Simulation summary

When F7HfNi (space group P212121, no. 19) is calculated with HSE06, the calculated VBM–CBM gap is 3.17 eV.
We ran HSE06 on CaMgTe2 (space group Pnma, no. 62) and found that its calculated VBM–CBM gap is 2.42 eV.
We ran HSE06 on Ra2CdO3 (space group C2/c) and found that its calculated VBM–CBM gap is 2.97 eV.
We ran r2SCAN on AlCdInO4 (space group P4122, no. 91) and found that its calculated VBM–CBM gap is 2.22 eV.
We ran HSE06 on barium zirconate (space group I4/mcm, no. 140) and found that its calculated VBM–CBM gap is 4.70 eV. When BaZrO3 (perovskite, Pm-3m) is measured, the band gap is 5.0 eV (powder, optical spectroscopy).
We ran HSE06 on Ga2LuOS6ScSr (space group P312, no. 149) and found that its calculated VBM–CBM gap is 2.73 eV.
We ran HSE06 on AlCl8Nb (space group C2/c, no. 15) and found that its calculated VBM–CBM gap is 3.45 eV.
When Co6FeNiSb8Th8 (space group F-43m, no. 216) is calculated with HSE06, the calculated VBM–CBM gap is 0.00 eV.
We ran HSE06 on As6Ca6Cu5Ni (space group P-62m, no. 189) and found that its calculated VBM–CBM gap is 0.00 eV.
We ran HSE06 on F9O6Rb5Ti4 (space group P63/mmc, no. 194) and found that its calculated VBM–CBM gap is 4.55 eV.
When GeNa2O4Zn (space group Pc, no. 7) is calculated with HSE06, the calculated VBM–CBM gap is 4.55 eV.
We ran HSE06 on Hf2O10Sn3 (space group Pmn21, no. 31) and found that its calculated VBM–CBM gap is 3.25 eV.
When Ni2Pt7 (space group Immm, no. 71) is calculated with r2SCAN, the calculated VBM–CBM gap is 0.00 eV.
When LiO6Rh3 (space group P2/m, no. 10) is calculated with r2SCAN, the calculated VBM–CBM gap is 0.00 eV.
We ran HSE06 on SrCa2MoO6 (space group P-1) and found that its calculated VBM–CBM gap is 3.92 eV.
When Ag2BeGeS4 (space group I-4, no. 82) is calculated with HSE06, the calculated VBM–CBM gap is 2.70 eV.
When SrRuSn4 (space group I4/mcm) is calculated with r2SCAN, the calculated VBM–CBM gap is 0.00 eV.
When Mg4N4OSr3 (space group R-3m, no. 166) is calculated with HSE06, the calculated VBM–CBM gap is 3.10 eV.
When BiKTe2 (space group Fd-3m, no. 227) is calculated with HSE06, the calculated VBM–CBM gap is 1.83 eV.
We ran HSE06 on beta-cuprous aluminate and found that its calculated VBM–CBM gap is 1.92 eV.
We ran r2SCAN on AlFe5Ga2 (space group I4/mmm, no. 139) and found that its calculated VBM–CBM gap is 0.00 eV.
When KTe2Tl (space group I4/mcm, no. 140) is calculated with r2SCAN+rVV10, the calculated VBM–CBM gap is 0.21 eV.
We ran r2SCAN on Al2BiTi4 (space group I4/mmm, no. 139) and found that its calculated VBM–CBM gap is 0.00 eV.
When MgNiO10Ti3Zr (space group P2/m, no. 10) is calculated with HSE06, the calculated VBM–CBM gap is 3.56 eV.